Computed values

HSE06@PBE gives the gallium sulfide Ga2S3 [R-3c, rhombohedral] a calculated direct band gap of 1.629 eV. In experiments on Ga2S3 (monoclinic, Cc), the band gap is 3.05 eV (single crystal, 300 K, thermoreflectance).

DFT-HSE06 gives the lead tin titanium oxide Pb2SnTiO6 [Fm-3m, cubic] a calculated direct band gap of 4.117 eV.

DFT-PBEsol predicts that a sheet of WS2 (+0.8% uniaxial strain in its plane, at right angles to a shortest lattice vector) has a calculated direct band gap of 1.891 eV.

rSCAN gives the scandium lutetium aluminum oxide ScLuAl2O6 [P-3m1, trigonal] a calculated direct band gap of 5.042 eV.

DFT-r2SCAN predicts that rutile TiO2 [P42/mnm] (+2.4% biaxial strain in the (001) plane) has a calculated direct band gap of 2.415 eV. As measured, unstrained TiO2 (rutile, P42/mnm) has a smallest direct gap of 3.2 eV.

DFT-PBE predicts that ordered Hf0.5Ti0.5S2 [P-4m2, tetragonal] (at 12 gigapascals) has a calculated direct band gap of 0.335 eV.

HSE06@PBE predicts that ordered MoSe1.5Te0.5 [P3m1, trigonal] (biaxially strained by -0.75% in the (0001) plane) has a calculated direct band gap of 1.768 eV. Measurements on MoSe1.5Te0.5 (alloy, P63/mmc) find an optical gap of 1.42 eV (1 layer, photoluminescence peak).

HSE06@PBE predicts that rock-salt AgBr [Fm-3m, cubic] has a calculated direct band gap of 3.603 eV. In experiments on AgBr (phase not stated), the smallest direct gap is 4.44 eV (4.2 K, exciton peak plus binding energy, optical absorption).

DFT (LDA) predicts that AlTaO4 [I41md] has a calculated direct band gap of 2.543 eV.

r2SCAN+SOC gives Sn2GeSi [P-4m2] a calculated direct band gap of 0.173 eV.

SCAN gives the rubidium fluoride RbF [Fm-3m, cubic] a calculated direct band gap of 6.456 eV. Experiment gives RbF (Fm-3m) an optical gap of 9.5 eV (lowest absorption peak).

HSE06+D3(BJ) gives ilmenite-type MgSnO3 [R-3] a calculated direct band gap of 4.639 eV.